First-principles data

crystal & symmetry & method & result & lab value \\
\hline
Mn-Zn compound MnZn₂ & No. 191 & r2SCAN meta-GGA & mean Bader effective charge QB of Mn 0.52 e; mean Bader effective charge QB of Zn -0.26 e & - \\
Ti2Co2RhIrAl2 & P-4m2 & r2SCAN meta-GGA & logarithmic derivative of the magnetic moment with respect to volume 1.27; bulk modulus 199 GPa & - \\
Zr-Zn compound ZrZn & No. 62 & r2SCAN meta-GGA & atomic volume 19 Å3/atom & ZrZn (Pm-3m): volume = 18.56 Å³/atom (diffraction) \\
Sr2BiAlO6 & I4/m & r2SCAN shifted to the HSE06 gap & refractive index extrapolated to infinite wavelength 2.05; ε_inf 4.19; RI at 589 nm 2.15; long-wavelength birefringence 0.009; double refraction for 589 nm light 0.019; direct absorption edge (α = 1 μm⁻¹) 2.87 eV & - \\